GGA-PBE run on AlN4Sc3 [No. 221] finished: calculated smallest direct gap = 0.440 eV
PET-MAD-S 1.6 (machine-learned potential) run on As2BeGe [No. 160] (remark: without LO-TO splitting) finished: highest zone-center phonon = 525 cm⁻¹
r²SCAN run on Fe2GeO4 [No. 227], +2.4% biaxial strain in the (110) plane, other dimensions held finished: magnetic moment = 1.14 μB per atom
PET-OMAD-S (machine-learned potential) run on I5La3Si [No. 2] finished: volume = 39.1 Å³ per atom
GGA-PBEsol run on Mg2Cd3O5 [R3m] finished: formation energy = -1.65 eV per atom
GGA-PBEsol run on CuPt-ordered AsIn2P [No. 160], +3% biaxial strain in the (10-10) plane finished: volume = 27.8 Å³ per atom
MACE-MPA-0 (machine-learned potential) run on Ge4Mo3Si4V [No. 44] finished: volume = 14.2 Å³ per atom
GGA-PBE run on Al2AsIn2Sb3 [No. 25], -0.8% biaxial strain in the (100) plane finished: electron effective mass = 0.05 electron masses
PBE+U run on KMnO7V2 [No. 13] finished: formation energy = -2.28 eV per atom
GW (G₀W₀@PBE) run on Ge3Si [No. 160] finished: calculated band gap = 0.91 eV
WC run on YGa2AlN4 [P-42m] finished: volume = 12.8 Å³ per atom
r²SCAN run on NbP [P-6m2] finished: volume = 16.0 Å³ per atom
revTPSS run on ZrMo3Fe3Ge6 [Cmm2], +3.6% shear strain between [010] and [100] (remark: not the ground state) finished: density of states within about 0.4 eV of the Fermi level = 0.568 states/eV per atom, spin polarisation near the Fermi level = -19.58 %, largest spin moment on one atom = 2.307 μB
GGA-PBEsol run on Ruddlesden-Popper O4SnSr2 [No. 139], +2.4% biaxial strain in the (100) plane finished: hole mass (harmonic mean over directions) = 1.345 m_e, mean in-plane stress, positive in tension = 5.955 GPa
PET-MAD-S 1.6 (machine-learned potential) run on Ga4P3F3 [C2] (remark: without LO-TO splitting) finished: highest zone-center phonon = 454 cm⁻¹
MACE-MPA-0+D3(BJ) (machine-learned potential) run on MgO6Si2Zn [No. 15], +2.25% shear strain between [100] and [010] finished: energy relative to the unstrained cell = 1.089 meV/atom, shear stress = 1.399 GPa
PET-MAD-S 1.6 (machine-learned potential) run on GeN8Si4Zr [No. 160] finished: bulk modulus = 254 GPa
r²SCAN+rVV10 run on CaCo2O5Sr [No. 47] finished: density of states within about 0.2 eV of the Fermi level = 0.426 states/eV per atom, spin polarisation near the Fermi level = -82.86 %, largest spin moment on one atom = 2.420 μB
MS2 run on MoTe4W, freestanding sheet finished: electron affinity = 3.86 eV
MACE-MPA-0 (machine-learned potential) run on NbO6Pb2Sn [No. 123] (remark: without LO-TO splitting) finished: highest zone-center phonon = 586 cm⁻¹
r²SCAN+rVV10 run on O13V6 [No. 12], -1.5% biaxial strain in the (001) plane finished: density of states within about 0.4 eV of the Fermi level = 0.220 states/eV per atom, spin polarisation near the Fermi level = 96.19 %, largest spin moment on one atom = 0.770 μB
DFT-LDA run on IrCo2 [P-3m1], +1.6% biaxial strain in the (0001) plane finished: density of states within about 0.2 eV of the Fermi level = 1.044 states/eV per atom, spin polarisation near the Fermi level = -15.43 %, largest spin moment on one atom = 1.588 μB
GGA-PBE run on Ba2O6TiZr [No. 123] (remark: doubtful: it includes the strain energy of another functional's geometry) finished: formation energy = -3.17 eV per atom
PET-OMat-S+D3(BJ) (machine-learned potential) run on BP [No. 166] finished: shear modulus (Hill average) = 155.6 GPa, Young's modulus (Hill average) = 353.6 GPa, elastic constant C11 = 389.7 GPa, elastic constant C12 = 66.60 GPa, elastic constant C13 = 36.85 GPa, elastic constant C33 = 400.7 GPa; vs measured: BP (F-43m): shear modulus = 136 GPa, Young's modulus = 362 GPa (polycrystal, nanoindentation)